cerussite (lead(II) carbonate) | GLLB-SC | computed energy band gap: 5.68 eV; vs observed: band gap 4.4 eV
MoSTe, nanosheet, uniaxial strain of +2% parallel to the shortest primitive vector, no Poisson relaxation | PBEsol | harmonic mean of the directional hole effective masses: 3.138 mₑ | E_strain: 4.292 meV per atom | uniaxial stress (tension positive): 2.087 N/m
YSc4In2N7 (space group Cm), [010] axis strained uniaxially by +3.6% | MACE-MPA-0+D3(BJ) (machine-learned potential) | atomic volume: 12.3 A^3/atom
HgMn2O4 (space group C2/c) | WC (remark: doubtful: it includes the strain energy of another functional's geometry) | E_f: -1.51 eV per atom
γ-Si3N4 (space group Fd-3m) | SCAN (remark: doubtful: it includes the strain energy of another functional's geometry) | E_f: -1.18 eV per atom; vs observed: formation enthalpy -776 kJ/mol (powder, oxide melt drop solution calorimetry)
zincblende tantalum(IV) carbide | MS2 | density of electronic states g(E) within roughly 0.2 eV on either side of the Fermi level: 0.346 states/eV per atom | ⟨v_F⟩: 7.154 10⁵ m/s
Ge2SiC (space group Pmm2) | PET-MAD-S 1.6 (machine-learned potential) (remark: doubtful: it relaxed to a cell whose proportions differ from the given one's by over 8%) | lowest ω_opt(Γ) (< 0 if imaginary): 145.6 cm⁻¹
CaZn2Pb2 (space group P4/nmm), using the CaZn2Ge2 cell parameters | PBEsol | computed energy band gap: 0.00 eV
AgCu2Cl3 (space group I-4m2) | PBEsol | atomic volume: 20.5 A^3/atom
TaMoC2 (space group P4/mmm), using the TaNbC2 cell parameters | PET-OMat-S (machine-learned potential) | bulk modulus B_0: 259 GPa
CuFePt2F12 (space group P-1) | r²SCAN | magnetic moment: 0.31 μB per atom
VWSe4, nanosheet | LDA (remark: doubtful) | WF: 5.58 eV
KAg2PS4 (space group I-42m) | PBEsol+D3 | computed energy band gap: 1.00 eV; vs observed: band gap 2.92 eV (powder, optical absorption edge)
CoPdNi2Si8 (space group Cm) | r²SCAN | lattice parameter a: 12.78 Å | b lattice parameter: 3.827 Å | length of lattice vector c: 6.699 Å | crystal density: 5.214 g/cc | mean distance to the closest neighbouring atom: 2.317 Å | lattice parameter β (conventional cell): 99.29 °
Mg6AuAg (space group P4/mmm) | PET-OMat-S (machine-learned potential) | bulk modulus B_0: 49 GPa
vanadyl molybdate, nanosheet, uniaxial strain ε_yy = -1%, y in-plane and ⊥ shortest lattice vector | SevenNet-l3i5 (machine-learned potential) | E_strain: -0.155 meV per atom | uniaxial stress (tension positive): 0.084 N/m